Computed values

According to PBEsol, TiSrO3 [P4/mbm] (-1.6% (110) biaxial strain) has a (110) out-of-plane strain of 1.000 %.
At the PBEsol level, cubic Ag2O shows a unit-cell edge length a of 4.704 Å, a ρ_calc of 7.394 g/cm^3, a mean nearest-neighbour distance of 2.037 Å, a min. O–1NN distance of 2.037 Å and a longest center-to-vertex distance in the O coordination polyhedron of 2.037 Å. Experiment gives it a = 4.72 Å (cubic, 298 K) and a density of 7200 kg/m³.
At the HSE06@PBE level, NbTaY2O8 [C2] shows a calculated band-gap energy of 5.65 eV.
According to LDA, Sr2ZrRuO6 [I4/m] (remark: doubtful: it includes the strain energy of another functional's geometry) has a formation energy per atom of -2.93 eV per atom.
At the r2SCAN level, InBr3 [R-3c] shows a ρ_calc of 4.945 g/cm^3, a mean nearest-neighbour distance of 2.710 Å, a unit-cell edge length a of 6.707 Å, a c lattice constant of 18.33 Å and a ⟨d⟩ from the Br site to its 2 NNs of 2.710 Å. When InBr3 (C2/m) is measured, the density is 4.75 g/cm³.
At the r2SCAN level, Co2NF [R3m] (remark: doubtful) shows an electronic DOS in a window of about ±0.2 eV centered on the Fermi energy of 0.310 states/eV per atom and a spin polarization ratio near the Fermi energy of -7.31 %.
At the PBEsol level, Pr2O3 [P6/mmm] shows a maximum atom-resolved spin moment of 1.847 Bohr magnetons and an energy relative to the P-3m1 phase of 212.7 meV/atom.
At the MACE-MPA-0 (machine-learned potential) level, FeIrNi2 [Fm-3m] shows a C11 of 159.1 GPa, a C12 of 244.2 GPa and a C44 of 110.6 GPa.
According to LDA, YGaPSb [Pmm2] has a calculated band-gap energy of 0.00 eV.
According to LDA, ordered Hf0.75Zr0.25O2 [P-4m2] (remark: doubtful) has a harmonic average of the effective mass of holes over crystal directions of 1.190 m_0.
At the LDA level, ordered Mg0.5Zn0.5Br2 [P2/m] shows an electron effective mass of 0.31 m_0.
According to PET-OMat-S (machine-learned potential), AlCo [R-3m] (+0.5% (0001) biaxial strain) has a total energy per atom referenced to zero strain of 0.529 meV/atom and a mean in-plane stress σ_∥ (positive = tensile) of 1.330 GPa.
According to r2SCAN, wurtzite InSb [P63mc] has a C44 of 16.66 GPa, a Poisson's ratio (Voigt–Reuss–Hill average) of 0.282, an empirically estimated Vickers hardness of 3.217 GPa, a longitudinal sound speed in the polycrystalline material of 3.545 km/s, a shear sound speed (polycrystalline) of 1.955 km/s and a θ_D from the mean sound velocity of 197.8 K. As measured, InSb (F-43m) has a Poisson's ratio of 0.298 (isotropic average of measured elastic constants), a Knoop hardness of 220 kgf/mm², or 2.16 GPa (25 g load, orientation-dependent), a longitudinal speed of sound of 3.59 km/s (293 K), a transverse speed of sound of 1.91 km/s (293 K) and a Debye temperature of 202 K.
At the MACE-MPA-0 (machine-learned potential) level, PbSnS2 [Imma] shows a mean atomic volume of 26.2 Å³ per atom.
At the rev-vdW-DF2 level, ordered GeS0.5Se0.5 [Pmc2_1] (ε_biax = +3% in the (001) plane, all other strains zero) shows a total energy per atom referenced to zero strain of 10.95 meV/atom and a mean in-plane stress σ_∥ (positive = tensile) of 2.538 GPa.
According to PBEsol, μ-phase Fe6Ta7 has an electronic DOS in a window of about ±0.4 eV centered on the Fermi energy of 1.072 states/eV per atom, a spin polarization ratio near the Fermi energy of -12.07 % and a maximum atom-resolved spin moment of 1.191 Bohr magnetons.
According to HSE06@PBE, orthorhombic PbBaO3 (+2.4% (001) biaxial strain) (remark: doubtful: the step to a band edge, which was taken from another method's bands, may not hold here) has a calculated minimum direct band gap of 0.439 eV.
According to GFN1-xTB (tight binding), ordered WS1.75Se0.25 [Pm] ([010] axis strained uniaxially by +1%) has an electron effective mass of 0.62 m_0.
At the r2SCAN level, NbTaLuLaO8 [P2] shows a mean atomic volume of 12.9 Å³ per atom.
At the PBE level, Ti3SrBa2O9 [Pmm2] shows a formation energy per atom of -3.11 eV per atom.
At the SevenNet-0 (machine-learned potential) level, Al5Cu3Co [P2/m] shows a lowest optical phonon frequency at Γ (imaginary shown as negative) of -101.1 cm^-1.
According to rev-vdW-DF2, Bi4SnTe7 [P-3m1] (+2.4% (0001) biaxial strain) has a mean atomic volume of 35.0 Å³ per atom.
At the PBE level, zinc-blende GaSb [F-43m] (-4.5% biaxial strain in the (111) plane, other dimensions held) shows a lowest optical phonon frequency at Γ (imaginary shown as negative) of 232.4 cm^-1.
According to LDA, Hf2CaSrO6 [I-42m] (-1.2% (001) biaxial strain) has an electron effective mass of 0.94 m_0.